Computed values

| crystal | symmetry | method | result | experiment |
|---|---|---|---|---|
| tetragonal AgCd₂AlTe₄ (silver cadmium aluminum telluride) | I-42m | r2SCAN+rVV10 shifted to the HSE06 gap | ordinary refractive index at 589 nm 3.08; refractive index at 589 nm for light polarized along c 3.06 | - |
| Cs3Tl(SeO4)2 | P-3m1 | r2SCAN shifted to the HSE06 gap | ordinary refractive index at 589 nm 1.73; refractive index at 589 nm for light polarized along c 1.75 | - |
| orthorhombic Cs₂Mn₃S₄ (cesium manganese sulfide) | Ibam | r2SCAN+rVV10 shifted to the HSE06 gap | real part of the refractive index for E ∥ a at 589 nm 2.25; index of refraction for b-polarized light (589 nm) 2.24; refractive index at 589 nm for light polarized along c 2.13 | - |
| tetragonal Cu₂NiO₄ (copper nickel oxide) | I4₁/a | r2SCAN+U shifted to the HSE06 gap | ordinary refractive index at 589 nm 4.11; refractive index at 589 nm for light polarized along c 4.45 | - |
| 3R-MoSe₂ | R3m | r2SCAN+rVV10 shifted to the HSE06 gap | ordinary refractive index at 589 nm 4.74; refractive index at 589 nm for light polarized along c 3.44 | MoSe2 (2H, P63/mmc): refractive index 3.26 (at 400 nm, Kramers-Kronig reflectivity); MoSe2 (layered, uniaxial, P63/mmc): refractive index 4.21 (at 1550 nm, in the basal plane, spectroscopic ellipsometry) |
| orthorhombic CH₃N₂ORb | Pbca | r2SCAN+rVV10 shifted to the HSE06 gap | real part of the refractive index for E ∥ a at 589 nm 1.66; index of refraction for b-polarized light (589 nm) 1.60; refractive index at 589 nm for light polarized along c 1.68 | - |
| orthorhombic MgH₂ (magnesium hydride) | Pbca | r2SCAN shifted to the HSE06 gap | real part of the refractive index for E ∥ a at 589 nm 2.08; index of refraction for b-polarized light (589 nm) 2.06; refractive index at 589 nm for light polarized along c 2.05 | MgH2 (alpha, rutile type, P42/mnm): refractive index 1.95 (at 589.3 nm, in the basal plane, optical measurement), refractive index 1.96 (at 589.3 nm, along c, optical measurement) |
| rhombohedral Al₂RaAs₂O₇ | R32 | r2SCAN shifted to the HSE06 gap | ordinary refractive index at 589 nm 1.76; refractive index at 589 nm for light polarized along c 1.70 | - |